DFT results

Q: What does DFT-PBEsol give for a (100)-oriented orthorhombic Ge3Si2C surface (space group Imm2) (7.2 Å film)?
A: The DOS near EF (about ±0.2 eV) is 0.206 states/eV per atom.

Q: What does PBE+D3 give for a (11-20)-oriented rhombohedral ordered Ga0.2Al0.8P0.4Sb0.6 surface (space group R3m) (4.2 Å film) (remark: doubtful: it includes the strain energy of another functional's geometry)?
A: The E_surf is 0.61 J/m².

Q: What does DFT-PBE give for the Al_Si defect in willemite-II Si3N4 (1 in 24)?
A: The total spin magnetic moment of the cell is 0.992 Bohr magnetons and the largest on-site spin moment is 0.064 Bohr magnetons.

Q: What does DFT-PBE give for a (101)-oriented tetragonal La2Ni2In surface (space group P4/mbm) (3.5 Å film)?
A: The E_surf is 1.00 J/m².

Task: estimate the PBE+D3(BJ) result for a sheet of Sb2S3 (space group C2/m) (1 layer).
Answer: E_vac − E_CBM 4.71 eV

Task: estimate the DFT (LDA) result for monoclinic ordered CGe0.5Si2.5 (space group Cm).
Answer: DOS near EF (about ±0.2 eV) 0.252 states/eV per atom

Task: estimate the DFT (LDA) result for the neutral V_W defect in monoclinic NbW2Mo (space group C2/m) (32-atom cell).
Answer: DOS near EF (about ±0.4 eV) 0.611 states/eV per atom

Q: What does DFT (LDA) give for a (11-20)-oriented rhombohedral ordered In0.2Ga0.4Al0.4As surface (space group R3m) (8.1 Å film)?
A: The ionization energy is 5.29 eV.

Task: estimate the DFT-r2SCAN result for the neutral In_P defect (next to 4 In) in trigonal ordered In0.5Al0.5P0.5As0.5 (space group P3m1) (36-atom cell) (remark: doubtful: the moment doesn't fit the electron count, so bands are partly filled on this k-mesh).
Answer: total spin magnetic moment of the cell 0.667 Bohr magnetons and largest on-site spin moment 0.108 Bohr magnetons

Q: What does SevenNet-l3i5 (machine-learned potential) give for a (11-20)-oriented AlB2-type ZrB2 surface (space group P6/mmm) (4.7 Å film)?
A: The E_surf is 2.58 J/m².

Task: estimate the r²SCAN+rVV10 result for a (100)-oriented orthorhombic HfPtGe2 surface (space group Pmn21) (7.7 Å film) (remark: doubtful: it includes the strain energy of another functional's geometry).
Answer: E_surf 1.73 J/m²

Task: estimate the EAM (force field) result for Fe (space group Fm-3m).
Answer: atomic volume 11.9 Å³/atom
In the lab, Fe (Im-3m) shows a volume of 11.84 Å³/atom (diffraction).